DFT results

trigonal ordered MoSe₁.₅Te₀.₅ (#156), neutral vacancy on the Mo sublattice (VMo) (next to 3 Se and 3 Te), 24-atom cell, from the pure elements
functional: PBE+D3(BJ)
formation energy: 3.80 eV

rhombohedral ordered AlSe₀.₅S₀.₅ (#160), Pb atom occupying an Al lattice site (PbAl) (next to 1 Al and 3 Se), 1 in 14
functional: MACE-MPA-0 (machine-learned potential)
remark: doubtful: it includes the strain energy of another functional's geometry
substitution energy: 1.35 eV

monoclinic ordered Sn₀.₅Ge₀.₃Si₀.₂ (#8)
functional: r2SCAN meta-GGA
lattice constant a: 7.433 Å
lattice constant b: 4.294 Å
lattice constant c: 17.84 Å

A-type Y2O3 (P-3m1), (11-20) surface, 11.0 Å film
functional: r²SCAN+D3(BJ)-ATM
ionization energy: 4.44 eV

ZrSiC2 (Pmc21), neutral Si vacancy, 32-atom cell
functional: DFT (PBE)
density of states within about 0.4 eV of the Fermi level: 0.126 states/eV per atom

tetragonal BaO₂ (#139)
functional: DFT (PBE)
lattice constant a: 3.849 Å
lattice constant c: 6.967 Å
experiment: a = 3.802, c = 6.779 Å (diffraction)

(112̄0)-oriented rhombohedral ordered CdSe₀.₅Te₀.₅ surface (#160), 4.5 Å film
functional: HSE06@PBE
electron affinity: 3.35 eV

cubic K₂Te (#225), neutral vacancy on the Te sublattice (VTe), 24-atom cell, K-rich
functional: PET-OMat-S (machine-learned potential)
formation energy: 0.67 eV

cubic ordered InAs₀.₂₅Sb₀.₇₅ (#215)
functional: DFT (PBEsol)
volume: 33.0 Å³ per atom

trigonal ordered InTe₀.₂₅Se₀.₅S₀.₂₅ (#156), neutral Se-on-S antisite defect (SeS) (site 1 of 2), 48-atom cell, from the pure elements
functional: SevenNet-0 (machine-learned potential)
remark: doubtful: it includes the strain energy of another functional's geometry
formation energy: 0.01 eV

layered hexagonal AlN, O atom occupying a N lattice site (ON), 1 in 24
functional: DFT (PBE)
remark: doubtful: it includes the strain energy of another functional's geometry
substitution energy: 0.19 eV

tetragonal LaIrSi₃ (#107), Pd atom occupying an Ir lattice site (PdIr), 1 in 5
functional: DFT (PBEsol)
substitution energy: 0.59 eV

monoclinic BiSbO₄, neutral Sb-on-Bi antisite defect (SbBi), 36-atom cell
functional: mBJ
computed widest gap near the Fermi level: 3.086 eV
computed gap between filled and empty levels: 3.086 eV

tetragonal LiInO₂, Mn atom occupying a Li lattice site (MnLi), 1 in 8
functional: r2SCAN meta-GGA
remark: doubtful: the moment doesn't fit the electron count, so bands are partly filled on this k-mesh
computed widest gap near the Fermi level: 0.574 eV
computed gap between filled and empty levels: 0.000 eV
experiment: LiInO2 (I41/amd): optical gap 4.0 eV (from a Tauc plot, at an unstated temperature, by diffuse reflectance, on a powder)

tetragonal ordered Hf₀.₇₅Zr₀.₂₅N (#139), neutral C at an interstitial site (Cᵢ), 32-atom cell, from the pure elements
functional: WC
remark: doubtful: it includes the strain energy of another functional's geometry
formation energy: 4.06 eV

cubic TiNbCo₄ (#216), Sc atom occupying a Nb lattice site (ScNb), 1 in 4
functional: SevenNet-l3i5 (machine-learned potential)
substitution energy: -0.45 eV

2H-WTe₂, sheet, 2 layers
functional: HSE06@PBE
electron affinity: 3.29 eV

tetragonal LiI₃O₈ (#81)
functional: SevenNet-0 (machine-learned potential)
elastic constant C44: 6.92 GPa
highest zone-centre vibration of the computed cell: 771.3 cm⁻¹
Poisson's ratio (Hill average): 0.298
longitudinal speed of sound in a polycrystal: 2.604 km/s
transverse speed of sound in a polycrystal: 1.396 km/s
elastic Debye temperature: 184.8 K

rhombohedral ordered Ge₀.₅Si₀.₅CrSe₃ (#146), sheet, 2 layers
functional: rVV10
largest spin moment on one atom: 2.842 μB

(100)-oriented TiAl3-type VPt₃ surface, 5.8 Å film
functional: DFT (PBEsol)
mean distance to the nearest neighbour: 2.670 Å
distance between the film's outermost nuclei: 3.809 Å
shortest distance between two atoms: 2.642 Å

tetragonal ordered Al₀.₇₅In₀.₂₅ (#139)
functional: rev-vdW-DF2
density of states within about 0.4 eV of the Fermi level: 0.434 states/eV per atom

monoclinic ZrO2 (P21/c)
functional: r2SCAN meta-GGA
formation energy: -3.80 eV per atom
experiment: formation enthalpy -1100.6 kJ/mol (baddeleyite)

rhombohedral Bi₂Te₂Se (#166), sheet, 2 layers
functional: r2SCAN meta-GGA
electron effective mass: 0.10 electron masses

L10 AgPd (#123)
functional: DFT-LDA
density of states within about 0.4 eV of the Fermi level: 0.544 states/eV per atom
energy of mixing from Ag and Pd in the Fm-3m structure: -35.47 meV/atom

(100)-oriented monoclinic ordered ReSi₀.₅Ge₀.₅ surface (#4), 4.9 Å film
functional: DFT (PBE)
work function: 4.74 eV

hexagonal NbMoSe₂Te₂ (#187), neutral vacancy on the Nb sublattice (VNb), 24-atom cell, from the pure elements
functional: PET-OMAD-S (machine-learned potential)
remark: doubtful: it includes the strain energy of another functional's geometry
formation energy: 4.63 eV

ZnSiN2 (R3m), (11-20) surface, 6.1 Å film
functional: DFT (PBE)
electron affinity: 4.24 eV

(100)-oriented orthorhombic ordered Ga₀.₈Al₀.₂P surface (#44), 7.8 Å film
functional: PET-MAD-S 1.6 (machine-learned potential)
surface energy: 0.90 J/m²

SiP, sheet
functional: DFT (PBEsol)
computed widest gap near the Fermi level: 1.787 eV
computed gap between filled and empty levels: 1.787 eV

HfVO4 (P-421m), (100) surface, 4.7 Å film
functional: DFT (PBEsol)
computed band gap: 0.00 eV

rhombohedral ordered NaTa₀.₅Nb₀.₅O₃ (#146)
functional: WC
remark: doubtful: it includes the strain energy of another functional's geometry
formation energy: -2.70 eV per atom

hexagonal Ca₄As₂Se (#187)
functional: PW91
remark: doubtful
electron effective mass: 0.19 electron masses